DFT results

Calculations on hexagonal TiNiGa (P-62m, hexagonal) with DFT (PBEsol) yield a density of states within about 0.2 eV of the Fermi energy of 0.603 states/eV per atom.

With DFT (PBEsol), we obtain for tetragonal SnO$_2$ (I4$_1$/amd, tetragonal) (using the TiO$_2$ cell parameters) an effective mass of electrons of 0.30 mₑ. Measurements on unstrained SnO2 (P42/mnm) find an electron mass of 0.3 m_e (density-of-states).

With PBE0@PBE, we obtain for MgCdS2 (P3m1) (-3% uniaxial strain along [11-20], other dimensions held) a computed smallest direct gap of 3.695 eV.

With MACE-MPA-0 (machine-learned potential), we obtain for rhombohedral Na$_2$Mn$_3$TaO$_8$ (R-3m, rhombohedral) (remark: not the ground state) an average volume per atom of 12.7 Å^3/atom.

With r2SCANh, we obtain for zinc-blende SiC a computed energy band gap of 2.30 eV. Experimentally, it has a band gap of 2.2 eV (3C, 298 K).

With vdW-DF-cx, we obtain for R8 Ge a density of states within about 0.2 eV of the Fermi energy of 0.119 states/eV per atom.

With SevenNet-l3i5 (machine-learned potential), we obtain for CaSrSn2Se6 (Fm-3m) a formation energy from the elements of -0.61 eV/atom.

With DFT (PBEsol), we obtain for monoclinic NiVBiO₆ (Cc) a formation energy from the elements of -1.31 eV/atom.

With DFT (r2SCAN), we obtain for HfSnSe4 (Imma) an average volume per atom of 26.9 Å^3/atom.

Calculations on rhombohedral HgIn (R-3m, rhombohedral) (using the TlIn cell parameters) with DFT (PBEsol) yield a density of states within about 0.2 eV of the Fermi energy of 0.471 states/eV per atom and a ⟨v$_F$⟩ of 11.47 10⁵ m/s.

Calculations on orthorhombic Ca$_2$ScNbO$_6$ (Pmm2, orthorhombic) with DFT (PBE) yield a computed smallest direct gap of 2.647 eV.

Calculations on rhombohedral AlBN$_2$ (R3m, rhombohedral) with DFT (LDA) yield an average volume per atom of 8.0 Å^3/atom.

With DFT (PBEsol), we obtain for orthorhombic MgZnSiO$_4$ (Imma, orthorhombic) (+1.2% strain applied along the [010] axis) a strain energy E$_s$ of 0.934 meV atom⁻¹ and a stress along the uniaxial loading direction (positive for tension) of 2.803 GPa.

Calculations on cubic AgCu$_2$Pb (F-43m, cubic) with DFT (LDA) yield a formation energy from the elements of 0.28 eV/atom.

Calculations on tetragonal BiGaO$_3$ (I4/mcm, tetragonal) with DFT (PBE) yield a formation energy from the elements of -1.41 eV/atom.

With PET-OMAD-S (machine-learned potential), we obtain for orthorhombic Ta$_3$SbO$_{10}$ (Pmm2, orthorhombic) ([001] axis strained by +2.4%, remaining dimensions unchanged) a strain energy E$_s$ of 8.520 meV atom⁻¹ and a stress along the uniaxial loading direction (positive for tension) of 8.011 GPa.

Calculations on trigonal Al$_5$InAs$_6$ (P31m, trigonal) with optB88-vdW yield a directional harmonic mean hole mass ⟨1/m$_h$*⟩⁻¹ of 0.254 mₑ.

Calculations on GaAl2P3 (P3m1) (-1.5% biaxial strain in the (11-20) plane, other dimensions held) with DFT (PBEsol) yield a directional harmonic mean hole mass ⟨1/m$_h$*⟩⁻¹ of 0.298 mₑ, a strain energy E$_s$ of 6.330 meV atom⁻¹ and an average of the two in-plane principal stresses (tension taken as positive) of -3.330 GPa.

Calculations on trigonal AuInO$_2$ (P3m1, trigonal) with DFT (PBE) yield a computed energy band gap of 0.00 eV.

Calculations on Hf2SiO (R-3m) with MACE-MPA-0 (machine-learned potential) (remark: doubtful: it relaxed to a cell whose proportions differ from the given one's by over 8%) yield an average volume per atom of 15.2 Å^3/atom.

With DFT (PBE), we obtain for rhombohedral ordered Ti$_{0.5}$Zr$_{0.5}$O$_2$ (R-3m, rhombohedral) (pressure: 3 GPa) a computed energy band gap of 1.55 eV. In the lab, Ti0.5Zr0.5O2 (alloy, Pbcn) at ambient pressure shows a band gap of 3.65 eV (diffuse reflectance at room temperature).

With vdW-DF-cx, we obtain for trigonal HfWS$_3$Se (P3m1, trigonal) a Fermi-level density of states of 0.249 states/eV per atom.

Calculations on cubic Sr$_2$TiSnO$_6$ (Fm-3m, cubic) ([110] axis strained by -2.4%, remaining dimensions unchanged) with DFT (PBE) yield a nearest-neighbor distance averaged over all atoms of 2.120 Å, a shortest O–neighbor distance in the first coordination shell of 1.936 Å and a d$_{max}$ from O to its first coordination shell of 2.060 Å.

Calculations on trigonal Pb$_3$P$_2$As$_4$Cl$_4$ (P3m1, trigonal) with DFT (LDA) yield a density of states within about 0.4 eV of the Fermi energy of 0.209 states/eV per atom.

With MACE-MPA-0 (machine-learned potential), we obtain for monoclinic ordered CoNiGe$_{0.5}$Si$_{1.5}$ (Pm, monoclinic) a bulk modulus K of 174 GPa.

With HSE06@PBE, we obtain for an isolated sheet of CdS an ionization potential (IP) of 5.78 eV.

Calculations on Cd2Sb2O7 (Fd-3m) (+3% uniaxial strain along [001], other dimensions held) with DFT (PBEsol) yield a nearest-neighbor distance averaged over all atoms of 2.067 Å, a shortest Cd–neighbor distance in the first coordination shell of 2.258 Å and a d$_{max}$ from Cd to its first coordination shell of 2.258 Å.

Calculations on YCrGe3 (P63/mmc) (no spin) with DFT (PBEsol) yield a computed energy band gap of 0.00 eV.

With DFT (LDA), we obtain for cubic BaSrZrGeO$_6$ (F-43m, cubic) (using the BaSrZrSnO$_6$ cell parameters) a computed energy band gap of 3.01 eV.

With DFT (LDA), we obtain for orthorhombic Cd$_2$ZnSeTe$_2$ (Imm2, orthorhombic) (+1% (100) biaxial strain) a directional harmonic mean hole mass ⟨1/m$_h$*⟩⁻¹ of 0.114 mₑ, a strain energy E$_s$ of 1.580 meV atom⁻¹ and an average of the two in-plane principal stresses (tension taken as positive) of 0.855 GPa.

With DFT (LDA), we obtain for CdCr2SiO6 (P-3m1) a density of states within about 0.2 eV of the Fermi energy of 0.418 states/eV per atom, a spin polarization near E$_F$ of -21.12 % and a highest spin magnetic moment among all atomic sites of 2.171 μB.

With MACE-MPA-0 (machine-learned potential), we obtain for trigonal Pt$_3$In$_5$Al (P3m1, trigonal) a bulk modulus K of 85 GPa.